[GGA-PBEsol] ScHf2NbCo8 (R3m): mean atomic volume = 12.7 Å^3/atom
[r²SCAN] CuScAs2O7 (C2): volumetric mass density = 4.43 g cm⁻³, ΔE vs. competing phases = 60 meV per atom, cohesive energy = 4.84 eV atom⁻¹
[r²SCAN+rVV10] tetragonal Ag2HgGeS4 (I-42m, No. 121): magnetic moment = 0.00 μB per atom
[RPBE] Zr3SiC (Cmcm), (130) surface: RPBE adsorption energy of O = -2.94 eV
[AMSET without the carriers' screening of phonons (r²SCAN's bands fitted to HSE06's, with spin-orbit coupling)] Sr4ZrN4 (P-1): p-type carrier mobility at 600 K computed with AMSET = 1 cm² V⁻¹ s⁻¹, maximum p-type power factor at 600 K from AMSET = 1.8 μW/(cm K²), S (AMSET, p = 10¹⁹ cm⁻³, T = 600 K) = 471 μV K⁻¹, peak p-type ZT at 600 K with an assumed lattice thermal conductivity = 0.11, hole mobility μ_h at 600 K along the second-highest-mobility axis (AMSET) = 2 cm² V⁻¹ s⁻¹, Fröhlich scattering rate for holes in the pristine material at 600 K = 436.0 per ps
[Boltzmann equation in r²SCAN] tetragonal Sc2IrO6 (P42/mnm, No. 136): proportion of the phonon thermal conductivity due to interband tunnelling at 300 K in r2SCAN = 2.52 %, mean phonon Γ/ω (r2SCAN, 300 K) = 1.6 %
[r²SCAN] (311)-oriented cubic ZrCu4Ag surface (F-43m, No. 216): specific surface energy = 1.83 J m-2
[Boltzmann equation in r²SCAN+U, with Cd's mass set to 200.6] monoclinic CuCdMn2O6 (C2/m, No. 12), temperature: 300, mass of: Cd, mass: 200.6 (remark: without scattering by spins): b-axis κ_L at 300 K (r2SCAN+U, phonon BTE, one element's mass altered) = 9.12 W m⁻¹ K⁻¹, r²SCAN+U Boltzmann transport lattice thermal conductivity κ_lat along c at 300 K with one element assigned a different mass = 5.78 W m⁻¹ K⁻¹
[r²SCAN] Sr3Ac2Ge4 (P21/c): theoretical energy band gap = 0.55 eV
[a learned potential, harmonic, on a structure that the potential relaxed and DFT didn't] monoclinic CaBi4S7 (Cm, No. 8): lowest Γ-point optical phonon frequency from a machine-learned potential (negative if imaginary) = -19 cm^-1, ω_max(Γ) (MLIP, no LO-TO splitting) = 302 cm^-1, lowest cell-doubling zone-boundary phonon frequency (MLIP, imaginary modes shown as negative) = -16 cm^-1, MLIP minimum phonon frequency ω_min (negative if imaginary, otherwise 0) = -19 cm^-1, upper limit of the phonon spectrum predicted by an ML potential = 312 cm^-1
[r²SCAN+U] monoclinic Zn3Mo2O9 (P21/m, No. 11): mean atomic volume = 14.6 Å^3/atom; vs measured: volume 14.68 Å³/atom (diffraction)
[r²SCAN] (10-10)-oriented trigonal Nb4W2Mo3 surface (P-3m1, No. 164): specific surface energy = 3.13 J m-2
[r²SCAN] orthorhombic Mn2CuAl3 (Cmmm, No. 65), no spin: volumetric mass density = 5.73 g cm⁻³, cohesive energy = 3.58 eV atom⁻¹, Fermi-level density of states = 1.135 per eV per atom
[r²SCAN] La2Ni2Rh (Immm): mean atomic volume = 19.6 Å^3/atom
[r²SCAN] rhombohedral Zr3NbC4 (R-3m, No. 166): absorption length at 30.4 nm (TDDFT) = 7.1 nm, absorption length at 58.4 nm (TDDFT) = 9.9 nm, R(30.4 nm) from TDDFT = 5.02 %, R(58.4 nm) from TDDFT = 23.5 %
[Boltzmann equation in r²SCAN+rVV10] monoclinic PrY3S6 (P21/m, No. 11): wave-like tunneling fraction of the lattice thermal conductivity at 300 K from the Boltzmann transport equation with r2SCAN = 5.68 %, max-to-min anisotropy ratio of the phonon thermal conductivity at 300 K from r²SCAN BTE calculations = 1.86, lattice thermal conductivity along the least conductive direction at 300 K (BTE, r2SCAN) = 2.86 W m⁻¹ K⁻¹, mean relative phonon linewidth at 300 K (BTE, r2SCAN) = 1.38 %, average lattice thermal conductivity at 300 K (r2SCAN+rVV10) = 3.98 W m⁻¹ K⁻¹